Simulation summary

| formula | symmetry | method | remark | result | lab value |
|---|---|---|---|---|---|
| rhombohedral Zr2CBi | No. 160 | r²SCAN | - | bare intraband plasma frequency ħω_p 5.05 eV; smallest eigenvalue of the unscreened plasma frequency tensor 2.92 eV; lowest volume plasmon energy E_p 17.85 eV; opaque-surface solar absorptance α_sol 43 %; luminous transmittance of a 10 nm thick film 30 %; width of the hyperbolic frequency range 0.00 eV | - |
| tetragonal Pd7P2Te | No. 139 | r²SCAN | - | Pd 4d projected DOS at the Fermi level (states/eV per Pd atom) 0.40; P 3p projected DOS at the Fermi level (states/eV per P atom) 0.53; Te 5s projected DOS at the Fermi level (states/eV per Te atom) 0.070; Te 5p projected DOS at the Fermi level (states/eV per Te atom) 0.67 | - |
| hexagonal PdSc2 | No. 189 | r²SCAN | - | σ_abs/V for a small spherical nanoparticle in water at λ = 400–700 nm 18 μm²/μm³; σ_abs/V for a small spherical nanoparticle in water at λ = 700–1350 nm 7.5 μm²/μm³ | - |
| monoclinic BiRh2Zr2Sb | No. 6 | r²SCAN shifted to the HSE06 gap | - | RI at 589 nm (along b) 5.29; principal refractive index at 589 nm (axis inclined 44° to c) 5.31; 589 nm refractive index along an indicatrix axis inclined at 25° to a 5.33 | - |
| orthorhombic Sr2B2O5 | No. 71 | r²SCAN | - | m*_DOS (electrons) 0.58 m_0; electron effective density of states (Nc) at 300 K 1.1e+19 per cm³; energy difference between the first and second conduction bands 1.57 eV; effective mass of holes 1.8 m_0; m*_DOS,h 2.4 m_0; effective valence band density of states (300 K) 9.6e+19 per cm³ | - |
| BaSrZnTe3 | Pnma | r²SCAN+rVV10 | - | Te 5p orbital occupancy per atom 5.3; centroid of the occupied Te 5p PDOS (E_VBM = 0) -1.60 eV | - |
| monoclinic Ag4Ca5 | No. 12 | r²SCAN | - | intraband plasma frequency 3.80 eV; rms band velocity at the Fermi level 5.05 ×10⁵ m/s; product of electrical resistivity ρ and carrier mean free path λ 19.2 ×10⁻¹⁶ Ω m²; plasma frequency along the direction where it is lowest 3.41 eV; largest principal plasma frequency 4.24 eV; resistivity scaling figure of merit ρλ for the best axis 16.4 ×10⁻¹⁶ Ω m² | - |
| monoclinic CrBaSeO6 | No. 5 | r²SCAN | - | effective mass of holes in the b direction 5.8 m_0; hole effective mass at 7° from [10−1] 9.2 m_0; effective hole mass m_h parallel to [101] 14 m_0 | - |
| monoclinic InSeS | No. 14 | r²SCAN+rVV10 | - | average electron effective mass 0.52 m_0 | - |
| Sc4GeSiC | Cmcm | r²SCAN | - | 44 component of the elastic stiffness tensor in Voigt notation 50.9 GPa; 55 component of the elastic stiffness tensor in Voigt notation 103 GPa; 66 component of the elastic stiffness tensor in Voigt notation 50.9 GPa | - |
| rhombohedral VAg6F12 | No. 148 | r²SCAN | - | separation of the two highest valence bands in the VBM spin channel 0.00 eV | - |
| SrRhGe | P4/nmm | r²SCAN+rVV10 | metallic, and in good metals electrons carry most of the heat | ratio of bulk to shear moduli (K/G) 1.24; speed of longitudinal sound waves 3.57 km s⁻¹; transverse sound velocity 2.23 km s⁻¹; Debye-averaged speed of sound 2.46 km s⁻¹; T_Debye 251 K; κ_L,min 0.53 W m-1 K-1 | - |
| trigonal AuPtPd | No. 156 | r²SCAN | - | spectral reflectance R(λ) at 450 nm 63 %; spectral reflectance R(λ) at 550 nm 68 %; spectral reflectance R(λ) at 633 nm 70 %; spectral reflectance R(λ) at 650 nm 71 % | - |
| monoclinic PuPaLi2Se4 | No. 10 | r²SCAN | - | mean Bader charge on lithium atoms 0.91 e; mean Bader charge on protactinium atoms 1.96 e; mean Bader charge on plutonium atoms 1.58 e; mean Bader charge on selenium atoms -1.34 e | - |
| tetragonal SnZnCu2S4 | No. 111 | r²SCAN | - | in-plane (ab) hole effective mass 0.70 m_0; hole effective mass along c 0.94 m_0 | - |
| tetragonal GaCoNb4 | No. 124 | r²SCAN | - | bare intraband plasma frequency ħω_p 2.57 eV; smallest eigenvalue of the unscreened plasma frequency tensor 2.51 eV; lowest volume plasmon energy E_p 19.25 eV; localised surface plasmon Q factor (−ε_1/ε_2) for 633 nm light 0.02; opaque-surface solar absorptance α_sol 40 %; luminous transmittance of a 10 nm thick film 17 % | - |
| monoclinic Nb3Tl2Br9 | No. 12 | r²SCAN+rVV10 | - | ratio of bulk to shear moduli (K/G) 3.03; speed of longitudinal sound waves 2.30 km s⁻¹; transverse sound velocity 1.10 km s⁻¹; Debye-averaged speed of sound 1.24 km s⁻¹; T_Debye 121 K; κ_L,min 0.27 W m-1 K-1 | - |
| ScCuAl | Imma | r²SCAN | metallic, and in good metals electrons carry most of the heat | ratio of bulk to shear moduli (K/G) 1.63; speed of longitudinal sound waves 6.45 km s⁻¹; transverse sound velocity 3.75 km s⁻¹; Debye-averaged speed of sound 4.16 km s⁻¹; T_Debye 490 K; κ_L,min 1.2 W m-1 K-1 | - |
| orthorhombic Ir5MnTi6 | No. 65 | r²SCAN | - | principal EFG component V_zz at the Mn site 0.68 ×10²¹ V/m²; η_Q(Mn) 0.15; magnitude of e²qQ/h at the Mn site 5.46 MHz; Mn NQR frequency ν_NQR (highest line) 1.63 MHz | - |
| tetragonal AgCu2 | No. 139 | r²SCAN | - | Cu 3d projected DOS at the Fermi level (states/eV per Cu atom) 0.097; Ag 4d projected DOS at the Fermi level (states/eV per Ag atom) 0.044 | - |
| orthorhombic Rh2Zr | No. 62 | r²SCAN | - | imaginary part of the interband dielectric function at 3 eV 20; imaginary part of the interband dielectric function at 5 eV 15 | - |
| cubic NiLaO3 | - | HSE | - | calculated band gap in one spin channel 3.64 eV | - |
| monoclinic CeSr3Na2O6 | No. 12 | r²SCAN + SOC | - | SOC-induced valence-band spin splitting 0.00 meV; linear spin-splitting coefficient for holes 0.00 eV Å; conduction-electron spin splitting 0.00 meV; spin-splitting parameter α of the conduction band 0.00 eV Å | - |
| triclinic V4CrCoO12 | No. 1 | HSE | - | calculated minimum direct energy gap 1.63 eV | - |
| tetragonal W4Nb5Ta | No. 123 | r²SCAN | - | Ta 5d projected DOS at the Fermi level (states/eV per Ta atom) 0.98; Nb 4d projected DOS at the Fermi level (states/eV per Nb atom) 0.67; W 5d projected DOS at the Fermi level (states/eV per W atom) 0.67 | - |
| monoclinic SnBa4TeBr2 | No. 10 | r²SCAN+rVV10 | - | DOS at the Fermi level (SOC included) 0.17 per eV per atom | - |
| Sr2Mn(BO3)2 | C2/m | r²SCAN+U | - | bulk modulus 107 GPa | - |
| orthorhombic AuCo3Zr6Hf2 | No. 21 | r²SCAN | - | mean Bader charge on hafnium atoms 0.77 e; mean Bader charge on zirconium atoms 0.91 e; mean Bader charge on cobalt atoms -1.64 e; mean Bader charge on gold atoms -2.06 e | - |
| triclinic Pd3Na2O7 | No. 2 | r²SCAN | - | average electron effective mass 2.80 m_0 | - |
| monoclinic C6H10CoO6 | No. 15 | r²SCAN+U+rVV10 | - | atomic volume 9 Å³ per atom | volume 8.79 Å³/atom (165 K, diffraction) |
| AgAl2Te3Br | Cm | HSE | - | calculated minimum direct energy gap 2.14 eV; calculated SOC-corrected band gap 2.04 eV; calculated direct band gap with SOC 2.04 eV | - |
| triclinic C16H12N2O4S | No. 2 | r²SCAN+rVV10 | - | m*_DOS (electrons) 2.0 m_0; electron effective density of states (Nc) at 300 K 7.2e+19 per cm³; energy difference between the first and second conduction bands 0.18 eV; effective mass of holes 4.5 m_0; m*_DOS,h 3.6 m_0; effective valence band density of states (300 K) 1.7e+20 per cm³ | - |